First-principles data

RuMnBiO₆ [P-31c]
functional: r²SCAN
mean atomic volume: 12.2 Å³ per atom

brannerite-type V₂MnO₆ [C2/m], double counting: following, kelvin: 600
functional: PBEsol+DMFT at 600 K
magnetic-ion share of the DMFT DOS at the gap edge where that share is smaller (0 if gapless or if a wide band sets the gap): 1 %
average long-lived magnetic moment of the Mn atoms from DMFT: 4.8 μB

rutile (TiO₂)
functional: r²SCANh
calculated energy gap: 3.10 eV
lab value: band gap 3.0 eV (rutile, bulk)

NaLiCrO3 [Fddd]
functional: r²SCAN+U
net magnetic moment μ: 0.00 μ_B/atom

KInTe2 [I-42d]
functional: GGA-PBE
D_calc: 3.97 g/cm^3
energy of cohesion: 2.67 eV atom⁻¹

Li4Ni2Ga2Ge [P3m1]
functional: r²SCAN
D_calc: 5.24 g/cm^3
energy of cohesion: 3.13 eV atom⁻¹
electronic density of states at the Fermi level N(E_F): 0.284 per eV per atom

Mn₂La₂SiO₇ [P-42₁m]
functional: r²SCAN
net magnetic moment μ: 0.00 μ_B/atom

TcNiLi₂O₄ [P2/m]
functional: r²SCAN+U
largest site-resolved magnetic moment: 1.67 μB
net magnetization: 0.00 T
energy of the lowest non-ferromagnetic order relative to the ferromagnetic state: -61 meV per magnetic atom

DyMo2Al4 [I4/mmm]
functional: r²SCAN
mean atomic volume: 17.1 Å³ per atom

RbYMgF6 [F-43m]
functional: DD-RSH-CAM with spin-orbit coupling
calculated energy gap: 13.80 eV

Rh₃LaB₂ [P6/mmm]
functional: r²SCAN
bulk modulus: 210 GPa
elastic shear modulus: 98 GPa
Young's modulus E: 254 GPa

montebrasite (LiAlPO₅H)
functional: HSE
calculated energy gap: 8.01 eV

PtBaSb [Pnma]
functional: r²SCAN
ΔE_f: -0.97 eV atom⁻¹

CaTlBr₃ [Cmcm]
functional: GGA-PBE
net magnetic moment μ: 0.00 μ_B/atom

AlFeLi₂O₄ [P2/m]
functional: r²SCAN+U
calculated smallest valence-to-conduction band separation at the same k-point: 2.03 eV

GdIn4Te5 [I4/m]
functional: r²SCAN+rVV10
ΔE_f: -0.65 eV atom⁻¹

AgHf [P4/nmm], NSP calculation
functional: r²SCAN
mean atomic volume: 19.7 Å³ per atom

ZnAlSbTe [R3m]
functional: HSE
calculated smallest valence-to-conduction band separation at the same k-point: 2.05 eV

VNbO₅ [P4/nmm]
functional: r²SCAN
net magnetic moment μ: 0.00 μ_B/atom

PbO [R3m]
functional: HSE06+D3
calculated smallest valence-to-conduction band separation at the same k-point: 0.88 eV
D_calc: 10.24 g/cm^3
formation energy with respect to competing phases: 214 meV atom⁻¹
lab value: PbO (P4/nmm): smallest direct gap 2.84 eV (300 K, optical absorption); PbO (phase not stated): density 9.5 g/cm³ (293 K)

BiAu3I6 [P-1]
functional: r²SCAN+rVV10
D_calc: 6.97 g/cm^3
energy of cohesion: 2.47 eV atom⁻¹

IrFe₂ [P4/nmm]
functional: r²SCAN
largest site-resolved magnetic moment: 3.25 μB
net magnetization: 2.08 T
magnitude of the spin polarisation of the Fermi-level density of states: 25 %
energy of the lowest non-ferromagnetic order relative to the ferromagnetic state: 35 meV per magnetic atom

Ta₂Si [P4/nmm]
functional: GGA-PBE
D_calc: 12.93 g/cm^3
formation energy with respect to competing phases: 183 meV atom⁻¹
energy of cohesion: 7.32 eV atom⁻¹
electronic density of states at the Fermi level N(E_F): 0.53 per eV per atom
lab value: Ta2Si (tetragonal, I4/mcm): density 13.54 g/cm³ (X-ray density)

BiPbO₂Br [Cmcm]
functional: HSE
calculated smallest valence-to-conduction band separation at the same k-point: 3.02 eV
calculated energy gap including spin-orbit interaction: 2.55 eV
lab value: BiPbO2Br (I4/mmm): band gap 2.47 eV; BiPbO2Br (alloy, I4/mmm): band gap 2.47 eV (optical absorption edge)

Ag2Ba2Te2S [R-3m]
functional: GGA-PBE
calculated energy gap: 1.25 eV

GaLu₃C [Pm-3m]
functional: r²SCAN
D_calc: 9.78 g/cm^3
formation energy with respect to competing phases: -80 meV atom⁻¹
energy of cohesion: 5.33 eV atom⁻¹
electronic density of states at the Fermi level N(E_F): 0.07 per eV per atom

BaAgF4 [Cmc21]
functional: HSE
calculated smallest valence-to-conduction band separation at the same k-point: 2.87 eV

Ni₂AcAs₂ [I4/mmm]
functional: BEEF-vdW
mean atomic volume: 19.0 Å³ per atom

SrNaP [P6₃/mmc]
functional: LAK
D_calc: 3.11 g/cm^3
formation energy with respect to competing phases: 77 meV atom⁻¹

MnCoO₄ [I4₁md]
functional: a study of an altermagnet's splitting in HSE06 (with r²SCAN+U's k-mesh correction)
remark: from a coarse k-mesh
HSE06-calculated average altermagnetic (AM) splitting of opposite-spin bands: 0.054 eV

CuC3NH4I [P-1]
functional: r²SCAN+rVV10
D_calc: 3.30 g/cm^3
formation energy with respect to competing phases: 189 meV atom⁻¹
energy of cohesion: 4.40 eV atom⁻¹

Fe₂NbP₂ [I4/mmm]
functional: r²SCAN
mean atomic volume: 12.0 Å³ per atom